Q: What does r²SCAN give for HfZr2Ru5Si2 (space group P4/mbm)?
A: The field gradient Vzz (Hf) is -1.69 ×10²¹ V/m², the field gradient's asymmetry (Hf) is 0.00, the quadrupole coupling size (Hf) is 138 MHz, the highest NQR line (Hf) is 29.6 MHz, the field gradient Vzz (Zr) is -3.55 ×10²¹ V/m² and the field gradient's asymmetry (Zr) is 0.05.

Task: estimate the r²SCAN+rVV10 result for antiperovskite Sr3GeO (space group Pnma).
Answer: volume 25.4 Å³/atom
In experiments on it, the volume is 25.73 Å³/atom (diffraction).

Task: estimate the r²SCAN result for BaHgF4 (space group C2/c).
Answer: calculated band gap 3.16 eV

Q: What does r²SCAN give for Pd6AgZn (space group C2/m)?
A: The colour CIELAB (L*) is 83, the colour CIELAB (a*) is 0.00, the colour CIELAB (b*) is 5 and the colour CIELAB (C*) is 5.

Task: estimate the r²SCAN result for BiMgO2F (space group P21/m).
Answer: mean electron mass 1.10 m_e

Task: estimate the r²SCAN result for MgIr2Al (space group P4/mmm).
Answer: bulk modulus 207 GPa

Q: What does r²SCAN give for Sc2Pt4GaSi (space group Amm2)?
A: The elastic constant (C44) is 99.5 GPa, the elastic constant (C55) is 60.3 GPa and the elastic constant (C66) is 85.6 GPa.

Task: estimate the r²SCAN+U result for Zn2FeSbO6 (space group P21/m).
Answer: hole mass (at 14° from [101]) 2.4 m_e, hole mass (along b) 4.8 m_e and hole mass (at 15° from [10−1]) 6.9 m_e

Q: What does r²SCAN give for Cu2TaGe (space group P4/mmm)?
A: The unscreened plasma energy of free electrons is 4.78 eV, the least unscreened plasma energy over polarisations is 3.79 eV, the lowest plasmon is 17.84 eV, the sunlight absorbed by an opaque piece is 50 %, the daylight through a 10 nm film is 26 % and the width of hyperbolic range is 0.00 eV.

Task: estimate the r²SCAN result for V2Pt9Zn (space group P4/mmm).
Answer: elastic constant (C11) 361 GPa, elastic constant (C12) 195 GPa, elastic constant (C13) 195 GPa, elastic constant (C33) 353 GPa, elastic constant (C44) 117 GPa and elastic constant (C66) 125 GPa

Task: estimate the r²SCAN result for Cs2Mo3O9(TeO3) (space group P63).
Answer: electrons per atom (filled shells, Cs 5p) 6.0, band centre from the valence band top (filled shells, Cs 5p) -5.93 eV, electrons per atom (filled shells, Mo 4d) 3.4, band centre from the valence band top (filled shells, Mo 4d) -3.94 eV, electrons per atom (filled shells, Te 5s) 1.3 and band centre from the valence band top (filled shells, Te 5s) -7.32 eV

Q: What does r²SCAN+rVV10 give for La2MgAlTe5 (space group Cmc21)?
A: The volume is 30.4 Å³/atom.

Task: estimate the r²SCAN result for CuSnF6 (space group P-1).
Answer: electrons per atom (filled shells, Cu 3d) 9.1, band centre from the valence band top (filled shells, Cu 3d) -2.08 eV, electrons per atom (filled shells, Sn 5s) 0.5, band centre from the valence band top (filled shells, Sn 5s) -8.15 eV, electrons per atom (filled shells, Sn 5p) 0.6 and band centre from the valence band top (filled shells, Sn 5p) -5.61 eV

Q: What does r²SCAN shifted to the HSE06 gap give for alpha-Zn3(PO4)2?
A: The refractive index at long wavelengths is 1.62, the electronic permittivity is 2.62, the refractive index at 589 nm is 1.63, the birefringence at long wavelengths is 0.016, the birefringence at 589 nm is 0.017 and the Abbe number is 68.

Q: What does r²SCAN give for Na3CrV2S6 (space group C2/m)?
A: The nearest neighbours (Cr–S) is 2.43 Å, the nearest neighbours (V–S) is 2.44 Å and the nearest neighbours (Na–S) is 2.82 Å.

Q: What does r²SCAN+rVV10 give for Sb-121 Moessbauer spectrometry of CaInSb (space group I4/mmm)?
A: The isomer shift against InSb (Sb) is 0.19 mm/s, the quadrupole coupling (Sb) is -7.71 mm/s, the field gradient Vzz (Sb) is 17.6 ×10²¹ V/m² and the field gradient's asymmetry (Sb) is 0.00.

Task: estimate the r²SCAN+rVV10 result for CaLa4Y3Te8 (space group R-3m).
Answer: states at the Fermi level 0.57 per eV per atom

Q: What does r²SCAN give for Ca2Ir4PtB4 (space group Fmmm)?
A: The elastic constant (C11) is 417 GPa, the elastic constant (C12) is 93.9 GPa, the elastic constant (C13) is 111 GPa, the elastic constant (C22) is 280 GPa, the elastic constant (C23) is 128 GPa and the elastic constant (C33) is 435 GPa.

Task: estimate the r²SCAN result for CoRu3 (space group Pmmn).
Answer: plasma frequency 3.62 eV, rms Fermi velocity 2.65 ×10⁵ m/s, resistivity times mean free path 11.1 ×10⁻¹⁶ Ω m², lowest plasma frequency 3.03 eV, highest plasma frequency 4.19 eV and resistivity times mean free path along best axis 7.95 ×10⁻¹⁶ Ω m²

Task: estimate the r²SCAN result for Sr3MgSb2O9 (space group P-3m1).
Answer: mean Bader basin volume (Sr) 16.2 Å³, mean Bader basin volume (Mg) 4.4 Å³, mean Bader basin volume (Sb) 8.5 Å³ and mean Bader basin volume (O) 13.4 Å³

Q: What does r²SCAN give for Pd2InBi (space group Pbcm)?
A: The states at Fermi level with spin-orbit coupling is 0.41 per eV per atom.

Q: What does r²SCAN+rVV10 give for Ba2RuIrGe2 (space group P-4m2)?
A: The unscreened plasma energy of free electrons is 2.67 eV, the least unscreened plasma energy over polarisations is 2.54 eV, the lowest plasmon is 11.51 eV, the sunlight absorbed by an opaque piece is 55 %, the daylight through a 10 nm film is 41 % and the width of hyperbolic range is 0.03 eV.

Q: What does r²SCAN shifted to the HSE06 gap give for Na2SiAs2 (space group Ibam)?
A: The refractive index at long wavelengths is 2.68, the electronic permittivity is 7.20, the refractive index at 589 nm is 3.24, the birefringence at long wavelengths is 0.386, the birefringence at 589 nm is 0.543 and the onset of direct absorption at 1 per μm is 2.02 eV.

Q: What does r²SCAN give for HfF4 (space group P21/c)?
A: The electron mass (along b) is 2.1 m_e, the electron mass (along a) is 2.3 m_e and the electron mass (normal to the ab plane) is 5.1 m_e.